the (1 0 1) Ba₆PtAg surface (space group C2) was studied in r2SCAN meta-GGA, where its work function equals 2.3 eV.

MgPtF₆ (space group Fm3̄m) was studied in r2SCAN meta-GGA, where its density equals 4.65 g/cm³, its energy above competing phases equals 47 meV/atom and its cohesive energy equals 3.96 eV/atom.

The (311) surface of Li5Mg2Ag5 (space group C2/m) was studied in r2SCAN meta-GGA, where its work function equals 3.8 eV.

BaY₂O₄ (space group Pnma) was studied in r2SCAN meta-GGA, where its Debye mean of the sound speeds equals 3.69 km/s, its highest sound speed in any direction equals 6.73 km/s, its lowest sound speed in any direction equals 3.13 km/s, its acoustic impedance of a polycrystal equals 34.8 MRayl and its least lattice thermal conductivity at 300 K by Cahill's model equals 0.98 W/(m K).

Within r2SCAN meta-GGA, DyGa (space group Cmcm) is found to have a volume of 24 Å³/atom. As measured, it has a volume of 24.02 Å³/atom (diffraction).

Within r2SCAN meta-GGA, Tm₂TeO₆ (space group P4₂/mnm) is found to have a density of 7.92 g/cm³ and an energy above competing phases of 55 meV/atom.

Within r2SCAN meta-GGA, hexagonal Li₂O₂ is found to have a density of 2.38 g/cm³ and an energy above competing phases of -38 meV/atom. In the lab, Li2O2 (P63/mmc) shows a density of 2.31 g/cm³ (hexagonal, 298 K).

Cd₂SnSiAs₄ (space group I4̄) was studied in r2SCAN meta-GGA, where its density equals 5.34 g/cm³, its energy above competing phases equals 3 meV/atom and its cohesive energy equals 2.89 eV/atom.

Ho₃NTe₃ (space group Pnma) was studied in HSE06 hybrid DFT (remark: 4f levels left out), where its calculated least direct gap equals 0.94 eV.

Within r2SCAN+U, scheelite-type CaWO₄ is found to have an electronic permittivity of 3.60, a lowest optical vibration of 84 cm⁻¹, a highest vibration at Γ, with the longitudinal shift of 924 cm⁻¹, a largest principal refractive index of 1.91 and a largest principal Born charge of W of 4.97 e. Experiment gives it an electronic permittivity of 3.65 (scheelite, in the basal plane).

Within r2SCAN meta-GGA, PdSeO₄ (space group C2/c) is found to have a bulk modulus of 22 GPa.

MgHg₃S₄ (space group I4̄2m) was studied in r2SCAN meta-GGA, where its volume equals 25 Å³/atom.

The (40-3) surface of Nb2PtTe6 (space group C2/m) was studied in r2SCAN+rVV10, where its surface energy equals 0.3 J/m2.

Zn₂MnTa₂O₈ (space group C2/c) was studied in r2SCAN+U, with HSE06's ε∞, where its highest vibration at Γ, with the longitudinal shift equals 849 cm⁻¹.

Y₃Hf₂N₄ (space group C2/m) was studied in r2SCAN meta-GGA, where its density equals 8.34 g/cm³, its energy above competing phases equals 46 meV/atom, its cohesive energy equals 6.66 eV/atom and its states at Fermi level equals 0.27 per eV per atom.

MnRuP (space group Pnma) was studied in r2SCAN meta-GGA, where its volume equals 14 Å³/atom.